Simulation summary

When Zr4CoP in P4/mcc is calculated with DFT-PBE, the volume is 18.6 Å³/atom.
We ran rev-vdW-DF2 on InBNAs in P3m1 (remark: doubtful: the cell's symmetry or starting geometry may have kept it from a lower structure) and found that its volume is 14.1 Å³/atom.
When InCu7O4 in P2/m is calculated with DFT-PBEsol, the enthalpy of formation is -0.42 eV per atom.
When La2SbBi in R-3m is calculated with DFT-PBE (remark: doubtful: it includes the strain energy of another functional's geometry), the enthalpy of formation is -1.17 eV per atom.
When TaNbCN in R3m (under biaxial strain of +1.5% in the (11-20) plane) is calculated with DFT (LDA), the density of states N(E) averaged over approximately EF ± 0.2 eV is 0.301 states/eV per atom, the avg. Fermi velocity vF is 7.715 10⁵ m/s, the strain energy per atom is 9.520 meV/atom and the average of the two in-plane principal stresses (tension taken as positive) is 9.346 GPa.
When Sn4Ge2HfSiO16 in Fmmm (+2.4% shear deformation between [001] and [010]) is calculated with DFT-r2SCAN, the hole conductivity effective mass (directional harmonic mean) is 1.907 mₑ, the strain energy per atom is 1.067 meV/atom and the shear component of the stress tensor is 1.307 GPa.
When Mg2CuZnO4 in P4/mmm is calculated with r²SCAN+rVV10, the density of states N(E) averaged over approximately EF ± 0.2 eV is 0.175 states/eV per atom.
We ran PET-OMat-S (machine-learned potential) on MgCoO2 in Pmn21 and found that its G_VRH is 36.63 GPa and its isotropic Young's modulus in the Voigt–Reuss–Hill (VRH) scheme is 100.0 GPa.
In the lab, Ni (Fm-3m) shows a bulk modulus of 186 GPa. When Ni in Fm-3m is calculated with EAM (force field), the K0 is 180 GPa.
When B3As2Sb in P3m1 (under uniaxial strain of -0.8% in the [0001] direction) is calculated with MACE-MPA-0 (machine-learned potential), the strain energy per atom is 0.679 meV/atom and the uniaxial stress (+ tensile, − compressive) is -1.747 GPa.
When Mg4H2O5 in P-3m1 (under uniaxial strain of +1.5% in the [1-100] direction) is calculated with PBE+D3(BJ), the mean strain normal to the load axis is -0.278 %.
We ran PET-OMat-S (machine-learned potential) on ScLuTa2O8 in P2 (+3% uniaxial strain along [001]) and found that its volume is 12.4 Å³/atom.